First-principles data

In in Fm-3m, (001) surface, 9.2 Å film; LDA; calculated bandgap 0.00 eV [lab value: bulk In (I4/mmm): band gap 0 eV (a metal, no gap)]
tetradymite-type Sb2SeTe2, 2D sheet, 1 layer thick; LDA; ionization potential (IP) 5.14 eV
LuAuGe(11-20) in P63mc, 8.7 Å thin film; PBE; ionization potential (IP) 3.74 eV
LuLaB8 in Pmc21; LDA; D(E) averaged from about 0.4 eV below to about 0.4 eV above EF 0.123 states/eV per atom
ZrSnSSe3 in Cm, sheet, 1 layer; LDA; me* 0.55 m0
Sn2GeSiO8 in Imm2; HSE06; calculated bandgap 3.54 eV
Mg5Cd in P-62m; r2SCAN; volume per atom 21.7 Å³/atom
silica (SiO2), thin (0001)-oriented layer, approximately 13 Å thick, with S on the outermost O sites; PBEsol; electron affinity χ 4.21 eV
Pd2Ni3 in Immm; MEAM (force field) (remark: without LO-TO splitting); top zone-centre optical mode 270 cm-1
MgLa6Al in P4/mmm, neutral La vacancy (next to 2 Al, 8 La and 2 Mg), 32-atom cell, from the pure elements; PET-OMAD-S (machine-learned potential); formation energy 0.94 eV
TlBS3(010) in P21/c, 5.9 Å thin film; LDA; electron affinity χ 2.93 eV
WTiO4(010) in Cmmm, 13.7 Å thin film; r2SCAN; surface energy 0.95 J m⁻²
full-Heusler LiPd2Ge(110), 10.6 Å thin film; r2SCAN; ⟨dNN⟩ 2.557 angstrom; film thickness t from the outermost nuclear positions 9.276 angstrom; shortest interatomic distance 2.492 angstrom
aluminum monoxycarbide (Al2CO) in P-6m2, (11-20) slab, 8.7 Å thin film; HSE06@PBE; electron affinity χ 2.54 eV
scheelite-type LuVO4 in I41/a, (001) surface, 11.0 Å film; SCAN; electron affinity χ 4.91 eV
copper aluminum diselenide (CuAlSe2) in Amm2, In-for-Al substitution (In_{Al}), 1/9 substitution; MACE-MPA-0 (machine-learned potential) (remark: doubtful: it includes the strain energy of another functional's geometry); energy of substitution 0.56 eV